Compound  Space group  Method  Cell volume per atom [Å^3/atom]  experiment
FeHfZrS5  C2/m, #12  r2SCAN+rVV10  22  -
2H-VSe2  P63/mmc  r2SCAN+rVV10  20  -
RaAc2O4  Pnma, #62  HSE06 hybrid DFT  20  -
BiRhRuO6  P-31m, #162  r2SCAN+rVV10  13  -
NaCoTaO4  P1, #1  r2SCAN+U  11  -
YAlSiO5  P21/c  r2SCAN meta-GGA  13  -
hexagonal CuS  -  r2SCAN meta-GGA  17  volume 16.96 Å³/atom (295 K, diffraction)
BaSrIn2Se5  Pna21  r2SCAN meta-GGA  32  -
RuTa2O7  Cm, #8  r2SCAN+rVV10  13  -
TiCr2Al  Fm-3m  r2SCAN meta-GGA  15  -
Al10Ge2O19  Cmc21, #36  r2SCAN meta-GGA  11  -
MnFeAl  P4/mmm, #123  r2SCAN meta-GGA  13  -
Gd2TaO5  P-1  r2SCAN meta-GGA  14  -
GdZrO4  P1, #1  r2SCAN meta-GGA  14  -
FeSc2GaO6  Ibca, #73  r2SCAN+U  11  -
BiSc3Te6  Fdd2, #43  r2SCAN+rVV10  31  -
Sc4Si3  I-43d, #220  r2SCAN meta-GGA  20  -
Y2Ge  Pmma, #51  r2SCAN meta-GGA  26  -
CaFeN2  P21/c  r2SCAN meta-GGA  13  -
NiScRhO5  P21/c, #14  r2SCAN+U  11  -
MoCoPt2  C2/m  r2SCAN meta-GGA  14  -
K8MnGa7O16(OH)4  P1, #1  r2SCAN meta-GGA  15  -
BaFeRuGe2  I-4m2, #119  r2SCAN meta-GGA  21  -
BaY2SnSe6  C2/m, #12  r2SCAN meta-GGA  27  -